First-principles data

formula & space group & case & experiment & method & calculated E_g (direct) [eV] \\
\hline
cotunnite (PbCl2) & Pnma & on the r2SCAN+rVV10 structure & band gap 4.86 eV (probably a direct gap, at an unstated temperature, from optical spectra, on microcrystals embedded in NaCl) & HLE17 & 4.86 \\